formula & space group & method & cell volume per atom [Å³ per atom] & measured \\
\hline
Mn₂Fe₃Al₄ intermetallic & P3̄m1 & r²SCAN & 13.1 & - \\
Ba₄Sr₁₂LaAsS₁₆ & I4/m & r2SCAN+rVV10 & 28.7 & - \\
tin tungsten oxide Sn₂WO₅ & C2/m & HSE & 17.4 & - \\
L12 Ni₃Pd & Pm3̄m & r²SCAN & 11.7 & - \\
LiGeSi3As4 & P2/m & r2SCAN+rVV10 & 22.9 & - \\
sodium molybdenum oxide Na₃MoO₅ & P4₂/ncm & r2SCAN+U & 15.2 & - \\
titanium tantalum oxide Ti₂Ta₂O₉ & Cmmm & r2SCAN+U & 12.7 & - \\
Ag24BiO4(PO4)7 & I23 & HSEsol & 13.6 & - \\
TiNiPd₂ intermetallic & Cmcm & r²SCAN & 13.7 & - \\
BaSiSe₂S & Pnma & r²SCAN & 27.4 & - \\
CaPt₂Ga₂ intermetallic & I4/mmm & r²SCAN & 18.4 & - \\
Ba₆CaI₂F₁₂ & P6̄ & r²SCAN & 20.0 & - \\
CaAlBO₄ & P2₁ & r²SCAN & 11.4 & CaAlBO4 (Ccc2): volume = 12.89 Å³/atom (diffraction) \\
chalcopyrite CuInSe₂ & I4̄2d & r2SCAN+rVV10 & 24.2 & volume = 24.24 Å³/atom (diffraction) \\
Mg₂Pd₂Al intermetallic & I4/mmm & r²SCAN & 16.4 & - \\
sodium beryllium arsenide NaBeAs & P6₃/mmc & r2SCAN+rVV10 & 18.4 & volume = 18.85 Å³/atom (diffraction) \\
Ni(NO₃)₂ & P3₂21 & r2SCAN+U+rVV10 & 16.9 & Ni(NO3)2 (Pa-3): volume = 10.85 Å³/atom (diffraction) \\
MgPt2O4(OH)F & P63/m & r²SCAN & 17.2 & - \\
τ-boride Ti₃Co₂₀B₆ & - & r²SCAN & 9.9 & - \\
Bi₂ThO₄Te & P4/mmm & HSE & 18.1 & - \\
Ni3Mo4O15 & P-1 & r2SCAN+U+rVV10 & 11.7 & - \\
calcium copper zinc oxide Ca₇Cu₁₆ZnO₃₂ & P4̄ & r2SCAN+U & 10.8 & - \\
Cu4Si5O12 & P-421c & r²SCAN & 15.8 & - \\
scandium zirconium tungsten nitride Sc₃Zr₈WN₁₂ & C2/m & r²SCAN & 11.7 & - \\
AcNiBi₂ intermetallic & P4/nmm & GGA-PBEsol & 27.1 & - \\
BaScGa intermetallic & P6̄2m & GGA-PBEsol & 28.4 & - \\
cubic BaTiO3 & Pm-3m & r²SCAN & 12.7 & volume = 12.89 Å³/atom (diffraction) \\
NiCu₂Be₃ intermetallic & P3̄m1 & r²SCAN & 9.3 & - \\
Nd4Ti26N39 & C2/m & r²SCAN & 12.2 & - \\
Pb₃VO₄(PO₄) & R3m & r2SCAN+rVV10 & 13.9 & - \\
sodium copper oxide Na₆Cu₇O₁₄ & C2/m & r²SCAN & 11.8 & - \\
Na₃GaO₂(O₂) & P1̄ & r²SCAN & 13.6 & - \\